First-principles data

compound, symmetry, case, functional, result, experimental value
hexagonal ZnSe, -, uniaxial [0001] strain of +1.6%, Stillinger-Weber (force field), average volume per atom 22.9 Å³ per atom, unstrained ZnSe (P63mc): volume = 22.39 Å³/atom (diffraction)
wurtzite InN, #186, "uniaxial ε_[0001] = +3%, ε⊥ = 0", PET-OMat-S (machine-learned potential), energy difference ΔE with respect to the unstrained lattice 8.877 meV/atom; tension-positive uniaxial stress 5.923 GPa, -
MgS2 (magnesium sulfide), #166, initial symmetry C2/m, PBE+D3(BJ), calculated E_gap 0.87 eV, -
Ni, Fm-3m, -, revPBE, "density of states N(E) averaged over approximately EF ± 0.2 eV 1.580 states/eV per atom; Fermi-surface average of vF 2.960 10⁵ m/s; spin polarisation in the vicinity of the Fermi level -78.71 %; highest spin moment of any atom 0.671 μB; Drude ħω_p (rms average over x, y and z) 7.261 eV; ⟨ρλ⟩ (orientational average) 4.021 10⁻¹⁶ Ω m²", "ordered moment = 0.6 μB (for Ni, reduced to saturation at 0 K), plasma energy = 4.88 eV (Drude fit by eye to infrared optical constants); Ni (Fm-3m): product of resistivity and mean free path = 18.3 10⁻¹⁶ Ω m² (film, 295 K, by Fuchs' model, Fuchs-Sondheimer fit of resistivity against thickness)"
Mo2S3Se, #156, uniaxial [11-20] strain of +3.6%, PBE0@PBE, calculated E_gap 1.74 eV, "Mo2S3Se (alloy, P63/mmc): optical gap = 1.79 eV (1 layer, photoluminescence)"
Sc2GaAlO6 (scandium gallium aluminum oxide), #146, -, PBE, average volume per atom 10.6 Å³ per atom, -
YHfC4 (yttrium hafnium carbide), #47, "(001) biaxial strain, ε = +0.5%", revPBE, density of states N(E) averaged over approximately EF ± 0.2 eV 0.203 states/eV per atom, -
ScIn2AlO6, Cm, +0.5% uniaxial strain along [100], PBE, average volume per atom 13.1 Å³ per atom, -